Calculated properties

As measured, MnTe (hexagonal NiAs type, P63/mmc) at ambient pressure has an ordered moment of 4.8 μB (for Mn, neutron diffraction). At the RPBE level, MnTe (I-4m2) (pressure: 1.5 GPa) shows a maximum local spin moment of 3.941 μ_B.
At the RPBE level, B2 CoTi shows a maximum local spin moment of 1.047 μ_B.
At the GGA-PBE level, a 2D sheet of CrAsS<sub>4</sub> (ε<sub>biax</sub> = +0.75% in plane) (remark: not the ground state) shows a maximum local spin moment of 3.146 μ_B.
According to PBE+U, spinel MgCo<sub>2</sub>O<sub>4</sub> has a maximum local spin moment of 0.000 μ_B.
According to WC, ZrVCN (P4/mmm) (lattice parameters set to ZrNbCN values) (remark: doubtful) has a maximum local spin moment of 0.487 μ_B.
According to revPBE, LiFeF3 (P213) has a maximum local spin moment of 3.682 μ_B.
At the GGA-PBEsol level, Pr<sub>2</sub>V<sub>2</sub>O<sub>7</sub> (Fd-3m) shows a maximum local spin moment of 1.785 μ_B.
According to GGA-PBE, MnFeAl<sub>12</sub> (Amm2) has a maximum local spin moment of 0.000 μ_B.
At the PBE+U level, K<sub>2</sub>CoMnF<sub>8</sub> (P2<sub>1</sub>/c) shows a maximum local spin moment of 3.790 μ_B.
According to PBE+U, Rb<sub>6</sub>MnFeO<sub>5</sub> (Cm) has a maximum local spin moment of 4.420 μ_B.
According to GGA-PBE, VMn<sub>2</sub>AlO<sub>6</sub> (R3) (remark: not the ground state) has a maximum local spin moment of 3.701 μ_B.
Measurements on Li2CoCl4 (Cmmm) find an ordered moment of 2.19 μB (for Co, in a crystal that orders only below 7 K, at 3.5 K, by neutron diffraction, on a powder). According to GGA-PBEsol, Li2CoCl4 (Cmmm) has a maximum local spin moment of 2.475 μ_B.
According to PBE+U, Li<sub>2</sub>MnOF<sub>4</sub> (Cmc2<sub>1</sub>) has a maximum local spin moment of 3.020 μ_B.
At the HSE06 level, a sheet of NiClI (+2.4% biaxial strain in its plane) (remark: doubtful) shows a maximum local spin moment of 1.544 μ_B.
At the HSE06 level, MnSe (Cmc21) shows a maximum local spin moment of 4.268 μ_B.
At the HSE06 level, CuAgCr2Ti2S8 (Imm2) (+3% uniaxial strain along [100]) shows a maximum local spin moment of 3.033 μ_B.
According to GGA-PBEsol, Li2FeO3 (Cmc21) (+1% biaxial strain in the (100) plane) has a maximum local spin moment of 2.671 μ_B, an energy relative to the unstrained structure of 0.803 meV per atom and a mean in-plane stress σ<sub>∥</sub> (positive = tensile) of 1.572 GPa.
At the PBE+U level, a 2D sheet of CoBr<sub>2</sub> shows a maximum local spin moment of 2.642 μ_B.
In experiments on unstrained CuF2 (monoclinic distorted rutile, P21/c), the ordered moment is 0.75 μB (for Cu, neutron powder diffraction). At the optB88-vdW level, CuF<sub>2</sub> (Pbca) ([100] axis strained uniaxially by +1%) shows a maximum local spin moment of 0.612 μ_B.
At the PBE+U level, LiCa<sub>2</sub>V<sub>3</sub>O<sub>9</sub> (C2) shows a maximum local spin moment of 1.000 μ_B.
According to PBE+U, Na4LiCoO4 (Pmn21) has a maximum local spin moment of 2.910 μ_B.
According to LDA, HfVN<sub>2</sub> (P4/mmm) (FM) (remark: doubtful) has a maximum local spin moment of 0.780 μ_B.
According to PBE+U, CsMnTlF<sub>6</sub> (Imma) has a maximum local spin moment of 4.620 μ_B.
At the HSE06 level, CuNi2O3 (C2/m) (remark: doubtful) shows a maximum local spin moment of 1.648 μ_B.
At the GGA-PBEsol level, Hf<sub>2</sub>Ru<sub>2</sub>VN<sub>5</sub> (I4/mmm) (remark: doubtful) shows a maximum local spin moment of 0.786 μ_B.
According to PBE+U, CrNi<sub>2</sub>P<sub>2</sub>O<sub>8</sub> (P2<sub>1</sub>/c) has a maximum local spin moment of 3.770 μ_B.
In experiments on unstrained MnNi3 (Cu3Au type, ordered, Pm-3m), the ordered moment is 3.18 μB (for Mn, 298 K, neutron diffraction). At the r²SCAN level, MnNi<sub>3</sub> (P4/mmm) ([001] axis strained uniaxially by +1.6%) (remark: doubtful: differences from other cells or methods may come from unequal k-meshes, smearings or other settings) shows a maximum local spin moment of 3.434 μ_B.
In the lab, unstrained MnGa4 (cubic PtHg4 type, Im-3m) shows an ordered moment of 0.8 μB (for Mn, 1.5 K, neutron powder diffraction). At the r²SCAN level, MnGa<sub>4</sub> (Im-3m) (+1.2% (001) biaxial strain) shows a maximum local spin moment of 1.984 μ_B and a mean in-plane stress σ<sub>∥</sub> (positive = tensile) of 2.147 GPa.
At the BLYP level, ScLaBiFeO6 (R3) shows a maximum local spin moment of 3.886 μ_B.
At the r²SCAN level, Mn<sub>2</sub>SO<sub>6</sub> (P4<sub>2</sub>/mnm) shows a maximum local spin moment of 3.680 μ_B.
According to r²SCAN, a 2D sheet of CrOBr (ε<sub>biax</sub> = +1.5% in plane) has a maximum local spin moment of 2.906 μ_B.
At the GGA-PBE level, La<sub>2</sub>Cr<sub>7</sub>Ni (I4<sub>1</sub>md) shows a maximum local spin moment of 0.010 μ_B.